Computed values

| Formula | Symmetry | Case | Method | Result | observed |
|---|---|---|---|---|---|
| orthorhombic Al3O9Sc2Y | Cmmm | - | GGA-PBE | lattice parameter a 5.204 Å; lattice parameter b 15.70 Å; lattice parameter c 3.676 Å; theoretical density 4.463 g/cc; avg. NN distance rNN 1.930 Å; minimum first-shell distance around Al 1.815 Å | - |
| orthorhombic Ba2O9SrTi3 | Pmm2 | - | GGA-PBE | calculated smallest direct gap 2.365 eV | - |
| cubic Ac2SnZn | Fm-3m | - | DFT-LDA | heat of formation -0.44 eV atom⁻¹ | - |
| rhombohedral MgS3Se2Zn4 | R3m | - | PET-MAD-S 1.6+D3(BJ) (machine-learned potential) | bulk elastic modulus 68 GPa | - |
| tetragonal potassium hexachlorostannate(IV) | - | under uniaxial strain of +3% in the [001] direction, other dimensions fixed | DFT-LDA | calculated bandgap 2.54 eV | - |
| trigonal CsF6HfTl | P3m1 | - | WC | direction-averaged hole mass mh (harmonic mean) 2.371 m0; arithmetic mean of the Voigt and Reuss shear moduli 9.78 GPa; Hill-averaged Young's modulus 26.65 GPa; c11 45.59 GPa; c12 31.93 GPa | - |
| orthorhombic MgO2Zn | Cmmm | - | GGA-PBEsol | heat of formation -2.07 eV atom⁻¹ | - |
| trigonal GaN2Sc | P3m1 | under biaxial strain of -1% in the (11-20) plane | GGA-PBE | static dielectric constant 13.2 | - |
| PtPd4RuSi3 | Pm | - | GGA-PBEsol | heat of formation -0.62 eV atom⁻¹ | - |
| hexagonal CuNi | P-6m2 | - | GGA-PBEsol | cell volume per atom 10.8 Å3/atom | - |
| trigonal C3Ge2Pb5 | P3m1 | external pressure of 1.5 GPa | rev-vdW-DF2 | calculated bandgap 0.00 eV | - |
| monoclinic CdTe2Zn | Cm | under biaxial strain of +3% in the (001) plane | r²SCAN | lattice parameter a 17.07 Å; lattice parameter b 4.592 Å; lattice parameter c 7.660 Å; theoretical density 5.493 g/cc; avg. NN distance rNN 2.723 Å; minimum first-shell distance around Cd 2.837 Å | - |
| tetragonal MnPb4ReSr2 | I-4m2 | - | DFT-LDA | total magnetic moment per atom 0.41 Bohr magnetons per atom | - |
| tetragonal GaO8P2Sc | P-4 | under biaxial strain of +2% in the (001) plane | GGA-PBE | conduction-band effective mass 0.70 m0 | - |
| rhombohedral AsFZn2 | R3m | external pressure of 15 GPa | r²SCAN | density of states N(E) averaged over approximately EF ± 0.2 eV 0.080 states/eV per atom | - |
| trigonal C2SiTa | P3m1 | - | GGA-PBEsol | cell volume per atom 12.2 Å3/atom | - |
| trigonal AlO3Y | P3m1 | external pressure of 4.5 GPa | CHGNet 0.3.0 (machine-learned potential) | cell volume per atom 11.5 Å3/atom | AlO3Y (P63/mmc) at ambient pressure: volume = 12.34 Å³/atom (diffraction) |
| cubic GeSiV6 | Pm-3 | - | GGA-PBEsol | cell volume per atom 12.9 Å3/atom | - |
| YScAlN3 | P3m1 | - | PET-OMAD-S+D3(BJ) (machine-learned potential) | arithmetic mean of the Voigt and Reuss shear moduli 130.4 GPa; Hill-averaged Young's modulus 322.0 GPa; c11 378.5 GPa; c12 127.0 GPa; c13 95.40 GPa; c33 429.1 GPa | - |
| hexagonal SiC (silicon carbide) | P63/mmc | - | PET-OMat-S (machine-learned potential) | energy relative to the R3m phase 787.7 meV atom⁻¹ | - |
| cubic CuO6SbSr2 | Fm-3m | +1% [001] uniaxial strain | GGA-PBEsol | cell volume per atom 12.3 Å3/atom | - |
| SrZrO3 | P4mm | at 9 GPa | GGA-PBE | lattice parameter a 4.093 Å; lattice parameter c 4.126 Å; theoretical density 5.449 g/cc; avg. NN distance rNN 2.169 Å; minimum first-shell distance around O 2.009 Å; longest O bond length in the first coordination shell 2.118 Å | SrZrO3 (Pnma) at ambient pressure: density = 5.48 g/cm³ |
| tetragonal HfO6Sn2Zr | P4mm | - | r²SCAN | conduction-band effective mass 0.33 m0 | - |
| tetragonal HfO8Zr3 | P-4m2 | under biaxial strain of +1.5% in the (100) plane | GGA-PBE | lattice parameter c 10.69 Å; theoretical density 6.875 g/cc; avg. NN distance rNN 2.069 Å; minimum first-shell distance around O 2.054 Å; longest O bond length in the first coordination shell 2.089 Å; ε⊥ (normal to the (100) plane) -1.156 % | - |